Simulation summary

Within PET-MAD-S 1.6 (machine-learned potential), phosphorus(V) chloride (PCl5) (space group P4/nmm) (remark: doubtful: it includes the strain energy of another functional's geometry) is found to have a ΔHf of -0.69 eV/atom. Experiment gives PCl5 (P4/n) a formation enthalpy of -106 kcal/mol (relative to white phosphorus). Sn6Ge5Si (space group P3m1) (biaxially strained by -2.4% in the (0001) plane, cell otherwise fixed) was studied in HSE06, where its electronic density of states near the Fermi level (within about 0.4 eV) equals 0.128 states/eV per atom. Within r²SCAN, Lu4AsSb2Bi (space group P2/m) (remark: doubtful: it includes the strain energy of another functional's geometry) is found to have a ΔHf of -1.22 eV/atom. Within evGW@r²SCAN, CsCdCl2Br (space group P4/mmm) is found to have a theoretical VBM–CBM gap of 4.01 eV. Within HSE06, PdAgZnGa (space group F-43m) is found to have an elastic stiffness coefficient c44 of 59.30 GPa and a Voigt-Reuss-Hill Poisson ratio ν_VRH of 0.385. Within PET-OMat-S (machine-learned potential), Ag7Cu2 (space group I4/mmm) is found to have an average volume per atom of 16.5 Å3/atom. Within PBEsol+DMFT, ScRhIn5 (space group P4/mmm) is found to have a highest long-lived on-site d-electron moment in the paramagnetic (PM) phase of 0.000 Bohr magnetons, a largest unscreened (instantaneous) d-shell local moment of 1.108 Bohr magnetons and a quasi-particle mass in units of the bare band mass of 1.018. In6GaP4As3 (space group R3m) was studied in PET-OMAD-S (machine-learned potential), where its Voigt–Reuss–Hill shear modulus equals 29.79 GPa, its E_Hill equals 76.96 GPa, its elastic stiffness coefficient c11 equals 107.6 GPa, its elastic stiffness coefficient c12 equals 41.17 GPa, its elastic stiffness coefficient c13 equals 35.00 GPa and its elastic stiffness coefficient c33 equals 117.0 GPa. Within GGA-PBEsol, Ba4Pd (space group Pm-3m) is found to have a bulk elastic modulus of 16 GPa. double perovskite Ba2MnMoO6 (space group Fm-3m) was studied in GGA-PBEsol, where its net magnetic moment μ equals 0.34 μB per atom. Within LDA, SrMg2NiF8 (space group P2/m) (↑↑ spin arrangement) is found to have a net magnetic moment μ of 0.17 μB per atom. Within PET-OMat-S (machine-learned potential), LuNi6Se8 (space group Fm-3m) (remark: without LO-TO splitting) is found to have a highest phonon wavenumber at q = 0 (without LO–TO splitting) of 267 cm^-1. ordered Zr0.2Ti0.8S2 (space group P-3m1) was studied in LDA, where its ΔHf equals -1.62 eV/atom. cubic BaTiO3 (space group Pm-3m) was studied in r²SCAN, where its mass per unit volume equals 6.077 g/cm^3, its mean distance to the closest neighbouring atom equals 2.163 Å, its cell length a equals 3.994 Å and its shortest interatomic distance involving Ti equals 1.997 Å. Experimentally, BaTiO3 (Pm-3m) has a density of 6.02 g/cm³ (cubic) and a = 4 Å (cubic perovskite). bcc platinum was studied in optB88-vdW, where its electronic density of states near the Fermi level (within about 0.2 eV) equals 1.023 states/eV per atom and its avg. Fermi velocity vF equals 6.480 10⁵ m/s. Within r²SCAN+D3(BJ), BPH5Br (space group Cmc21) is found to have an electron band mass of 1.61 m0. LaPtAu2 (space group C2/c) (at p = 4.5 GPa) was studied in rMS-RPBEl, where its electronic density of states near the Fermi level (within about 0.2 eV) equals 0.443 states/eV per atom. Within r²SCAN, MoCu3S4 (space group P-42m) is found to have an average volume per atom of 18.9 Å3/atom. Within AM05, BaIn6Al2 (space group P4/mmm) (remark: doubtful) is found to have an electronic density of states near the Fermi level (within about 0.2 eV) of 0.601 states/eV per atom. Mg3HfCo8 (space group P3m1) was studied in GGA-PBEsol, where its cell length a equals 4.754 Å, its unit-cell parameter c equals 7.788 Å, its mass per unit volume equals 7.876 g/cm^3 and its mean distance to the closest neighbouring atom equals 2.480 Å. Within r²SCAN, Ta3WB4 (space group Cm) (Imm2 configuration) is found to have a cell length a of 6.517 Å, a length of lattice vector b of 6.280 Å, a unit-cell parameter c of 4.602 Å, a mass per unit volume of 14.52 g/cm^3 and a mean distance to the closest neighbouring atom of 2.128 Å. Within GGA-PBEsol, RbPrS2 (space group R-3m) (-0.75% biaxial strain in the (0001) plane) is found to have an electronic density of states near the Fermi level (within about 0.2 eV) of 2.054 states/eV per atom, an avg. Fermi velocity vF of 0.440 10⁵ m/s, a spin polarisation near the Fermi level of 100 %, a largest atomic spin magnetic moment of 1.902 Bohr magnetons, an E_strain of 0.771 meV per atom and a mean in-plane stress σ∥ (positive = tensile) of -0.637 GPa. Within r²SCAN+rVV10, ordered Hf0.5Zr0.5Se2 (space group P2/m) is found to have an average volume per atom of 25.5 Å3/atom. Within v2-sregTM, EuNi5 (space group P6/mmm) is found to have an electronic density of states near the Fermi level (within about 0.2 eV) of 2.162 states/eV per atom, a spin polarisation near the Fermi level of 41.88 % and a largest atomic spin magnetic moment of 6.245 Bohr magnetons. Within r²SCAN, Ba2FePtO6 (space group Fm-3m) is found to have an electronic density of states near the Fermi level (within about 0.2 eV) of 0.338 states/eV per atom, a spin polarisation near the Fermi level of -91.30 % and a largest atomic spin magnetic moment of 3.958 Bohr magnetons. C13H10N4Te5 (space group C2) (biaxial ε∥ = -1.5%, (010) plane) was studied in HSE06+D3, where its theoretical minimum direct energy gap equals 2.060 eV. Within PET-OMat-S (machine-learned potential), W3Pb (space group Pm-3n) (+0.5% biaxial strain in the (111) plane) is found to have an average volume per atom of 17.7 Å3/atom. Within vdW-DF3-opt1, KNi2S2 (space group I4/mmm) is found to have an average volume per atom of 17.1 Å3/atom. Experimentally, it has a volume of 18.44 Å³/atom (diffraction). Within SevenNet-0 (machine-learned potential), Ag2HgGeS2Se2 (space group Fmm2) is found to have a minimum optical phonon frequency ω_min at the Γ point (imaginary modes negative) of 20.87 cm^-1. Within r²SCAN, Zr7C3N4 (space group R-3m) (ε_[11-20] = -1.5%, uniaxial) is found to have an average volume per atom of 12.4 Å3/atom. In6GaSb7 (space group R3) was studied in MACE-MPA-0 (machine-learned potential), where its average volume per atom equals 35.1 Å3/atom. NbMn2Ga (space group Fm-3m) (spins antiparallel between neighbouring (110) planes) was studied in HSE12, where its net magnetic moment μ equals 0.00 μB per atom.